| crystal | symmetry | case | method | remark | result | measured |
|---|---|---|---|---|---|---|
| Rb2K2HgP2 | R-3m | - | PBEsol | - | formation enthalpy -0.4 eV/atom | - |
| tetragonal FeNa2H4 | I4/mmm, #139 | - | PET-OMat-S (machine-learned potential) | - | incompressibility 46 GPa | - |
| Cr2Al | P-3m1 | spins parallel | OFR2 | - | largest on-site spin moment 0.000 Bohr magnetons | Cr2Al (I4/mmm): ordered moment = 0.9 μB (for Cr, neutron diffraction) |
| hexagonal FeTiSi | P63/mmc, #194 | lattice fixed to that of TiFeGe | PBEsol | - | average nearest-neighbour interatomic distance 2.467 Å; average distance from the Si site to its 11 nearest neighbors 2.615 Å | - |
| tetragonal Au2Nb3 | I4/mmm, #139 | uniaxial [001] strain of +3% | HSE06 | - | electronic density of states near the Fermi level (within about 0.2 eV) 0.507 states/eV per atom | - |
| cubic AlFeOsTi | F-43m, #216 | - | r²SCAN | - | electronic density of states near the Fermi level (within about 0.2 eV) 0.662 states/eV per atom; Fermi-surface average of v_F 2.649 10⁵ m/s; spin polarisation of the electronic states near the Fermi level -86.47 %; isotropic shear modulus μ (Hill approximation) 83.83 GPa; Young's modulus E in the Hill approximation 221.5 GPa; C11 297.5 GPa | - |
| orthorhombic Ni5Si | Cmmm, #65 | -0.8% (001) biaxial strain | r²SCAN | - | net spin moment 0.3 Bohr magnetons per atom | - |
| trigonal Ti3S3Se2Te | P3m1, #156 | - | PBEsol+DMFT | - | largest long-lived d-shell local moment in the paramagnetic state 0.160 Bohr magnetons; largest instantaneous d-shell magnetic moment 1.537 Bohr magnetons; quasiparticle mass enhancement factor m*/m_b 1.142 | - |
| tetragonal AuNi5 | P4/mmm, #123 | - | HSE06 | doubtful | atomic volume 12 Å³ per atom | - |
| orthorhombic ordered BaHf0.5Zr0.5F6 | C222, #21 | +0.5% (100) biaxial strain | PBEsol | - | calculated minimum direct band gap 6.563 eV | - |
| PtPd3Ni4 | I4/mmm | - | v2-sregTM | - | net spin moment 0.6 Bohr magnetons per atom | - |
| trigonal V2KBr6 | P-31m, #162 | ferromagnetic configuration | HSE06 | - | net spin moment 0.6 Bohr magnetons per atom | - |
| tetragonal Nb5Te4 | I4/m, #87 | - | optB88-vdW | - | electronic density of states near the Fermi level (within about 0.2 eV) 0.633 states/eV per atom | - |
| Heusler SnCo2Mn | - | +1% (111) biaxial strain | r²SCAN | - | atomic volume 13 Å³ per atom | unstrained SnCo2Mn (Fm-3m): volume = 13.57 Å³/atom (diffraction) |
| rhombohedral Cd6S5Se | R3m, #160 | at a pressure of 0.5 GPa | Stillinger-Weber (force field) | - | atomic volume 25 Å³ per atom | - |
| trigonal TaV5SiC3 | P3m1, #156 | - | r²SCAN | - | atomic volume 12 Å³ per atom | - |
| Ca2MgNi4Al3 | P-4m2 | +0.8% uniaxial strain along [001] | r²SCAN | - | atomic volume 17 Å³ per atom | - |
| ZnCuAl4O8 | F-43m | at 2 GPa | PBEsol+U | - | electronic density of states near the Fermi level (within about 0.4 eV) 0.208 states/eV per atom; spin polarisation of the electronic states near the Fermi level -95.41 %; largest on-site spin moment 0.549 Bohr magnetons | - |
| RuAl3 | P63/mmc | +2% biaxial strain in the (11-20) plane, other dimensions held | r²SCAN | - | calculated band gap E_g 0.0 eV | - |
| rhombohedral ordered YTe0.5S0.5 | R-3m, #166 | - | PBEsol | - | formation enthalpy -1.8 eV/atom | - |
| Zr4MnPd3 | P4/mmm | - | PET-OMat-S (machine-learned potential) | - | formation enthalpy -0.5 eV/atom | - |
| orthorhombic BiBa3As4 | Immm, #71 | uniaxial [001] strain of +0.75% | SevenNet-l3i5 (machine-learned potential) | - | atomic volume 34 Å³ per atom | - |
| hexagonal V2ScB6 | P6/mmm, #191 | 50% unlike-species pairs, P6/mmm ordering | PBEsol+DMFT | - | calculated band gap E_g 0.0 eV | - |
| orthorhombic Sc2Se3 | Fddd, #70 | uniaxial [001] strain of +1.5% | r²SCAN | - | a-axis lattice constant 7.696 Å; b-axis lattice constant 10.87 Å; unit-cell edge length c 23.45 Å; volumetric mass density 4.425 g/cm^3; average nearest-neighbour interatomic distance 2.694 Å; distance from selenium to the closest atom in its first coordination shell 2.689 Å | Sc2Se3 (Fddd): a = 7.668, b = 10.846 Å (diffraction cell quoted from ICSD 651804, on the paper's own axes); unstrained Sc2Se3 (Sc2S3 type, orthorhombic, Fddd): density = 4.55 g/cm³ (298 K) |